DFT results

* niobium metal (Nb) in No. 229, +0.8% biaxial strain in the (110) plane: ADP (force field) energy relative to the unstrained structure 1.580 meV atom⁻¹, mean in-plane stress (negative in compression) 1.761 GPa
* C18H10Cl2O2S2 in No. 2, -1.2% uniaxial strain along [100]: rVV10 calculated minimum direct band gap 1.223 eV; vs experiment: unstrained C18H10Cl2O2S2 (P-1): optical gap = 2.08 eV (295 K, optical spectroscopy)
* SnB2O3F2 in P31m: HSE06 hybrid DFT enthalpy of formation -2.45 eV/atom
* Cd3MgSSe3 in No. 156, -3% biaxial strain in the (0001) plane: r2SCAN+rVV10 calculated bandgap 1.39 eV
* VTi3C2P2 in No. 164: DFT (PBEsol) enthalpy of formation -1.04 eV/atom
* SiSn in No. 194: GFN1-xTB (tight binding) (remark: doubtful: it relaxed to a cell whose proportions differ from the given one's by over 8%) relative energy vs. the P3m1 polymorph -204.5 meV atom⁻¹
* Ta4CrW3N4 in I4mm, +1.5% biaxial strain in the (001) plane: PBEsol+DMFT largest long-lived d-shell local moment in the paramagnetic state 0.116 μB, largest equal-time local magnetic moment of any d shell 1.843 μB, quasiparticle mass renormalisation 1.056
* strontium (Sr) in No. 229, -1.5% biaxial strain in the (111) plane: DFT (PBEsol) volume per atom 49.7 Å^3/atom; vs experiment: unstrained Sr (Fm-3m): volume = 56.32 Å³/atom (diffraction)